DFT results

PET-MAD-S 1.6 (machine-learned potential) predicts that cubic AlF3 has an atomic volume of 11.7 A^3/atom. Experimentally, AlF3 (R-3c) has a volume of 10.90 Å³/atom (diffraction).